PBEsol run on FrKMnF5 [Pmmm], +5.4% shear strain between [001] and [100] finished: largest spin moment on one atom = 3.278 μB, energy relative to the unstrained cell = 2.467 meV/atom, shear stress = 0.751 GPa
MACE-MPA-0+D3(BJ) (machine-learned potential) run on ruthenium tetraoxide [No. 15], -1.5% uniaxial strain along [100] finished: energy relative to the unstrained cell = 0.445 meV/atom, uniaxial stress, positive in tension = -0.634 GPa
mTASK run on CaPdAuGa2 [No. 119], at 2.5 GPa finished: density of states within about 0.2 eV of the Fermi level = 0.374 states/eV per atom
r2SCAN run on Ti8V3CrIr4 [No. 221] finished: energy of formation = -0.66 eV/atom
r2SCAN run on Y2FeCoGe4 [No. 5], C2 order finished: density = 6.857 g/cm³, mean distance to the nearest neighbour = 2.479 Å, lattice constant a = 9.238 Å, lattice constant b = 16.47 Å, lattice constant c = 5.868 Å, β of the conventional cell = 108.4 °
SevenNet-l3i5 (machine-learned potential) run on titanium tritelluride [No. 123], -2% biaxial strain in the (110) plane finished: volume = 26.6 Å³/atom
PBEsol run on Mg3SnSe2Te2 [No. 160], +1.2% biaxial strain in the (11-20) plane finished: calculated smallest direct gap = 1.170 eV
r2SCAN run on V3Pd7 [C2/m], no spin finished: lattice constant a = 13.90 Å, lattice constant b = 3.827 Å, lattice constant c = 5.465 Å, density = 10.43 g/cm³, mean distance to the nearest neighbour = 2.658 Å
PBEsol run on SmScSi [No. 139], -1.2% biaxial strain in the (100) plane finished: lattice constant c = 15.49 Å, density = 5.337 g/cm³, mean distance to the nearest neighbour = 2.920 Å, shortest distance from Sm to its first shell of neighbours = 3.111 Å, longest distance from Sm to its first shell of neighbours = 3.742 Å, strain normal to the (100) plane = 1.034 %; vs measured: unstrained SmScSi (I4/mmm): a = 4.255, c = 15.56 Å (diffraction)
MACE-MPA-0 (machine-learned potential) run on MgSn3 [No. 221] finished: volume = 26.0 Å³/atom
optPBE-vdW run on ZrVSnS6 [No. 156] (remark: doubtful: it includes the strain energy of another functional's geometry) finished: energy of formation = -1.02 eV/atom
r2SCAN run on La2TiZnAs2O2 [No. 115], -1.5% uniaxial strain along [100] finished: volume = 19.1 Å³/atom